Mn2SbTe (P-6m2) was studied in r²SCAN, where its cell volume per atom equals 23.4 Å³/atom. Within HSE, NaInSe2 (R-3m) is found to have a cell volume per atom of 24.1 Å³/atom. In the lab, it shows a volume of 23.79 Å³/atom (diffraction). Within r²SCAN, tetragonal Ba2LaCuTiO7 (#107) is found to have a cell volume per atom of 13.7 Å³/atom. tetragonal Pb4SnTe5 (#139) was studied in r2SCAN+rVV10, where its cell volume per atom equals 33.8 Å³/atom. Rh2Ge3S3 (R-3) was studied in r²SCAN, where its cell volume per atom equals 18.1 Å³/atom. orthorhombic LuMn2 (#63) was studied in r²SCAN, where its cell volume per atom equals 18.9 Å³/atom. rhombohedral Cu4BS3 (#148) was studied in HSE, where its cell volume per atom equals 15.8 Å³/atom. La2CoSnO6 (P21/c) was studied in GGA-PBE, where its cell volume per atom equals 13.4 Å³/atom. Within GGA-PBE, tetragonal Sm2MgSi2 (#127) is found to have a cell volume per atom of 22.9 Å³/atom. Within GGA-PBE, tetragonal BaZnSi (#109) is found to have a cell volume per atom of 26.8 Å³/atom. In the lab, BaZnSi (P63/mmc) shows a volume of 26.90 Å³/atom (diffraction). Within r2SCAN+U, rhombohedral TlCrO2 (#166) is found to have a cell volume per atom of 13.1 Å³/atom. Within r2SCAN+U, triclinic Cs4Mo2O7(O2) (#1) (no spin) is found to have a cell volume per atom of 22.5 Å³/atom. monoclinic NdRuSi2 (#11) was studied in GGA-PBE, where its cell volume per atom equals 18.6 Å³/atom. When it is measured, the volume is 18.17 Å³/atom (diffraction). orthorhombic TlAgCdTe2 (#62) (no spin) was studied in r2SCAN+rVV10, where its cell volume per atom equals 31.4 Å³/atom. Cs4CrSiP4 (P-1) was studied in r2SCAN+rVV10, where its cell volume per atom equals 32.3 Å³/atom. Within r²SCAN, hexagonal SrIn2As2 (#194) is found to have a cell volume per atom of 28.5 Å³/atom. Within r2SCAN+rVV10, rhombohedral K4MgP2 (#166) is found to have a cell volume per atom of 35.9 Å³/atom. LaPdAs (P63/mmc) was studied in r²SCAN, where its cell volume per atom equals 22.4 Å³/atom. rhombohedral MnRuF6 (#148) was studied in r²SCAN, where its cell volume per atom equals 13.0 Å³/atom. monoclinic Co2Ni (#15) was studied in r²SCAN, where its cell volume per atom equals 10.7 Å³/atom. ZnGa2Te4 (I-42m) was studied in r2SCAN+rVV10, where its cell volume per atom equals 29.9 Å³/atom. hexagonal Ca3La2Tl3 (#193) was studied in GGA-PBE, where its cell volume per atom equals 34.3 Å³/atom. Within GGA-PBE, hexagonal NiB (nickel monoboride) (#194) is found to have a cell volume per atom of 8.6 Å³/atom. Experiment gives NiB (Cmcm) a volume of 8.02 Å³/atom (diffraction). Within r2SCAN+rVV10, orthorhombic MgMnS2 (#44) is found to have a cell volume per atom of 17.3 Å³/atom. Within GGA-PBE, MgHfO3 (R3c) is found to have a cell volume per atom of 11.7 Å³/atom. Within r²SCAN, triclinic NaPbVO4 (#2) is found to have a cell volume per atom of 14.6 Å³/atom. tetragonal LaReSi (#129) (no spin) was studied in GGA-PBE, where its cell volume per atom equals 21.6 Å³/atom. Sr2SiSe4 (Pnma) was studied in HSEsol, where its cell volume per atom equals 31.1 Å³/atom. Within r2SCAN+rVV10, rhombohedral LuCrSe3 (#161) is found to have a cell volume per atom of 23.1 Å³/atom. half-Heusler LiZnAs (F-43m) was studied in GGA-PBE, where its cell volume per atom equals 17.7 Å³/atom. monoclinic ThN2 (thorium dinitride) (#15) was studied in r²SCAN, where its cell volume per atom equals 14.3 Å³/atom. monoclinic KCr3Se2S3 (#12) was studied in r²SCAN, where its cell volume per atom equals 20.5 Å³/atom.